GeSiAs2Cl2 (C2), +2.25% biaxial strain in the (001) plane; PBE+D3; computed band gap 0.98 eV
BaLiNbO6Ti (F-43m, no. 216); WC; computed band gap 1.65 eV
AgCu5Sb2 (Amm2, no. 38); PBEsol (remark: doubtful: it relaxed to a cell whose proportions differ from the given one's by over 8%); computed band gap 0.00 eV
ordered RbCl0.8I0.2 (P4/mmm, no. 123); GW (G0W0 from PBE); computed band gap 6.23 eV
S2Se2SnTi (Pm, no. 6); rev-vdW-DF2; computed band gap 0.00 eV
ordered InAs0.75Sb0.25 (Amm2, no. 38); PBEsol+D3; computed band gap 0.00 eV
AlAs6Ga3In2 (P31m, no. 157); PBEsol (remark: doubtful: the gap is so narrow that the bands may be crossed or inverted); computed band gap 0.03 eV
ordered InP0.5As0.5 (P-4m2, no. 115), +2% [001] uniaxial strain; HSE06; computed band gap 0.62 eV
NiPdSn2 (Pmn21, no. 31); SCAN; computed band gap 0.00 eV
B2Fe2Ga (Cmmm, no. 65); LDA (VWN); computed band gap 0.00 eV
BiSbTe3, sheet; HSE06@PBE; computed band gap 1.12 eV
AlC2V (R3m, no. 160); PW91; computed band gap 0.83 eV
N3Ti2Zr (P-3m1, no. 164), P3m1 ordering, 33% unlike pairs; optB86b-vdW; computed band gap 0.00 eV
HfS2Se2Sn, sheet, uniaxial strain of +1.5% parallel to the shortest primitive vector, no Poisson relaxation; r2SCAN; computed band gap 0.23 eV
CNNbTa (P3m1, no. 156); SCAN; computed band gap 0.00 eV
beta-CdH2O2, -0.8% isotropic strain within the (0001) plane; PBE+D3(BJ); computed band gap 1.70 eV; vs observed: CdH2O2 (P-3m1): band gap = 4.45 eV (nanostructure, 40 nm, optical absorption)
CdZn2O3 (Imm2), +2% biaxial strain in the (001) plane; PBE0@PBE; computed band gap 2.19 eV
SiO2 (Fd-3m); GLLB-SC; computed band gap 10.15 eV; vs observed: SiO2 (quartz, P3121): band gap = 9.0 eV (approximate)
GaInO3 (R3c, no. 161), +1.6% isotropic strain within the (0001) plane; PBE; computed band gap 1.57 eV; vs observed: unstrained GaInO3 (β-Ga2O3 type, C2/m): band gap = 3.3 eV (approximate)
ordered BaZr0.5Ti0.5O3 (P4/mmm, no. 123); HSE06; computed band gap 3.66 eV; vs observed: BaZr0.5Ti0.5O3 (alloy, Pm-3m): band gap = 3.3 eV (diffuse reflectance)
3R-S2W; LDA; computed band gap 0.85 eV; vs observed: optical gap = 2.07 eV (3R)
As6Ga5In (P3m1, no. 156), -1% [0001] uniaxial strain; PBEsol0; computed band gap 1.57 eV
MoTe2, sheet; HSE06@PBE; computed band gap 1.51 eV
ordered Ta1.5Nb0.5O5 (Amm2, no. 38), -1.2% isotropic strain within the (001) plane; HSE06@PBE; computed band gap 4.76 eV
CuLaOSe (P4/nmm, no. 129), -2% isotropic strain within the (110) plane; SCAN; computed band gap 1.85 eV; vs observed: unstrained CuLaOSe (P4/nmm): band gap = 2.8 eV (direct)
SeTeW (P-6m2, no. 187); HSE06@PBE; computed band gap 1.14 eV
orthorhombic GeN2Zn, +0.5% isotropic strain within the (001) plane; PBE0@PBE; computed band gap 3.59 eV; vs observed: unstrained GeN2Zn (Pna21): band gap = 3.2 eV (powder, diffuse reflectance at room temperature)
Ti7V (P-6m2, no. 187), +2% isotropic strain within the (0001) plane; r2SCAN; computed band gap 0.00 eV
Ba2Bi2Te5 (P-3m1); HSE06; computed band gap 0.00 eV
ordered Ga0.25Al0.75As0.25Sb0.75 (Cm, no. 8), +2% isotropic strain within the (100) plane; GW (G0W0 from PBE); computed band gap 0.67 eV
HfO6PbSnTi (F-43m, no. 216); TASK; computed band gap 2.92 eV
rock-salt SSr (Fm-3m, no. 225); mBJ; computed band gap 3.67 eV; vs observed: band gap = 4.3 eV (face-centred cubic)